First-principles data

rSCAN gives monoclinic H7SrTa in P21/m, monoclinic (at 6 GPa) a theoretical Eg^dir of 1.613 eV.
Experimentally, C2H18CdN2O12S2 (P-1) has a = 6.911, b = 7.306, c = 7.363 Å (single crystal, 293 K, single-crystal X-ray diffraction, on the paper's own axes). rVV10 gives triclinic C2H18CdN2O12S2 in P-1, triclinic (at 1 GPa) an a-axis lattice constant of 6.909 Å, a lattice parameter b of 7.177 Å, a unit-cell parameter c of 7.367 Å, a density ρ of 2.225 g/cc, a nearest-neighbor distance averaged over all atoms of 1.194 Å and a shortest Cd–neighbor distance in the first coordination shell of 2.293 Å.